DFT results

## InSb in Cmcm, (100) in-plane biaxial strain of +2%
DFT-HSE06 results
near-Fermi-level density of states (DOS, window half-width ≈ 0.4 eV): 0.332 states/eV per atom

## MnSnSb2O8 in Cmmm
DFT-r2SCAN results
remark: not the ground state
near-Fermi-level density of states (DOS, window half-width ≈ 0.4 eV): 0.156 states/eV per atom
spin polarization P close to the Fermi level: 89.01 %
VRH shear modulus G: 82.86 GPa
aggregate Young's modulus Y (VRH): 216.1 GPa
largest on-site spin moment: 4.251 Bohr magnetons
isotropic Poisson ratio (VRH): 0.304

## Ga2Al3O8 in C2/m, -1.5% uniaxial strain along [100], other dimensions held
DFT-PBEsol results
near-Fermi-level density of states (DOS, window half-width ≈ 0.4 eV): 0.369 states/eV per atom
strain energy per atom: 2.157 meV per atom
uniaxial normal stress (compression negative): -4.364 GPa

## CrCdO6I in P312
DFT-PBEsol results
remark: doubtful
near-Fermi-level density of states (DOS, window half-width ≈ 0.4 eV): 0.289 states/eV per atom
spin polarization P close to the Fermi level: 82.46 %

## Sr2FeWO6 in Fm-3m, ferromagnetic configuration
BEEF-vdW results
remark: doubtful: the cell isn't fully relaxed
near-Fermi-level density of states (DOS, window half-width ≈ 0.4 eV): 0.215 states/eV per atom
spin polarization P close to the Fermi level: -98.51 %
largest on-site spin moment: 3.698 Bohr magnetons
measured: Sr2FeWO6 (P21/c): ordered moment 3.86 μB (for Fe, 10 K, neutron powder diffraction)

## Ag12Al5Zn in P-62m
HISS results
near-Fermi-level density of states (DOS, window half-width ≈ 0.4 eV): 0.168 states/eV per atom

## Ta8NbV5 in Pm, uniaxial [100] strain of -3%
SG4 results
near-Fermi-level density of states (DOS, window half-width ≈ 0.4 eV): 1.450 states/eV per atom

## Co21Ga2B6 in Fm-3m, at 2 GPa
DFT-PBEsol results
near-Fermi-level density of states (DOS, window half-width ≈ 0.4 eV): 1.175 states/eV per atom
spin polarization P close to the Fermi level: -40.34 %
largest on-site spin moment: 1.564 Bohr magnetons

## Sc5Ge3 in P63/mcm
DFT (LDA) results
remark: doubtful: the average over energy may be far from the value at the Fermi level itself, and can even change the other way
near-Fermi-level density of states (DOS, window half-width ≈ 0.4 eV): 0.714 states/eV per atom

## MgMnSe2 in P4/mmm, at 10 GPa
MS-B86bl results
remark: not the ground state
near-Fermi-level density of states (DOS, window half-width ≈ 0.4 eV): 0.142 states/eV per atom
spin polarization P close to the Fermi level: 6.40 %
largest on-site spin moment: 4.375 Bohr magnetons

## Mn5Si3-type Y5Si3
DFT-r2SCAN results
near-Fermi-level density of states (DOS, window half-width ≈ 0.4 eV): 0.558 states/eV per atom

## Ir2Sn in Pnma
DFT (LDA) results
near-Fermi-level density of states (DOS, window half-width ≈ 0.4 eV): 0.544 states/eV per atom

## PdInF6 in P-1
DFT-PBEsol results
near-Fermi-level density of states (DOS, window half-width ≈ 0.4 eV): 0.472 states/eV per atom

## Ni8As2P in C2/m, +1.6% biaxial strain in the (001) plane, other dimensions held
DFT-HSE06 results
near-Fermi-level density of states (DOS, window half-width ≈ 0.4 eV): 0.327 states/eV per atom

## HfMn2Ni9 in P4/mmm, uniaxial [100] strain of -1.5%
DFT-PBEsol results
near-Fermi-level density of states (DOS, window half-width ≈ 0.4 eV): 0.951 states/eV per atom
spin polarization P close to the Fermi level: 17.26 %
largest on-site spin moment: 3.147 Bohr magnetons
strain energy per atom: 1.492 meV per atom
uniaxial normal stress (compression negative): -2.612 GPa

## NiAgSn6 in P3
DFT (LDA) results
near-Fermi-level density of states (DOS, window half-width ≈ 0.4 eV): 0.458 states/eV per atom

## FeCo3Ni3 in P63/m, (0001) in-plane biaxial strain of -3.6%
mTASK results
near-Fermi-level density of states (DOS, window half-width ≈ 0.4 eV): 0.602 states/eV per atom
spin polarization P close to the Fermi level: -60.01 %
largest on-site spin moment: 2.930 Bohr magnetons

## V4AgAuS8 in Cm
HLE17 results
near-Fermi-level density of states (DOS, window half-width ≈ 0.4 eV): 0.646 states/eV per atom

## TiAs4 in Cmmm
rVV10 results
near-Fermi-level density of states (DOS, window half-width ≈ 0.4 eV): 0.528 states/eV per atom
VRH shear modulus G: 39.11 GPa
aggregate Young's modulus Y (VRH): 98.77 GPa
isotropic Poisson ratio (VRH): 0.263

## Ge10Sn3SiC2 in Cm, uniaxial [010] strain of +2.4%
DFT-PBEsol results
near-Fermi-level density of states (DOS, window half-width ≈ 0.4 eV): 0.201 states/eV per atom
strain energy per atom: 3.391 meV per atom
uniaxial normal stress (compression negative): 2.147 GPa

## W2V2S5Te3 in P3m1
rev-vdW-DF2 results
near-Fermi-level density of states (DOS, window half-width ≈ 0.4 eV): 0.360 states/eV per atom
spin polarization P close to the Fermi level: -21.85 %
largest on-site spin moment: 0.674 Bohr magnetons

## ZrCoSi in Pnma
mBEEF results
near-Fermi-level density of states (DOS, window half-width ≈ 0.4 eV): 0.662 states/eV per atom

## CoPt2Ni9 in P4/mmm, +1.6% uniaxial strain along [100]
DFT-PBEsol results
near-Fermi-level density of states (DOS, window half-width ≈ 0.4 eV): 1.453 states/eV per atom
spin polarization P close to the Fermi level: -56.94 %
largest on-site spin moment: 1.796 Bohr magnetons
strain energy per atom: 1.513 meV per atom
uniaxial normal stress (compression negative): 2.852 GPa

## MnRu2Ga in R-3m, (10-10)-plane biaxial strain: +1.5%, cell clamped out of plane
DFT-PBEsol results
near-Fermi-level density of states (DOS, window half-width ≈ 0.4 eV): 0.505 states/eV per atom
largest on-site spin moment: 2.600 Bohr magnetons
strain energy per atom: 10.46 meV per atom
⟨σ∥⟩ (tension positive): 8.255 GPa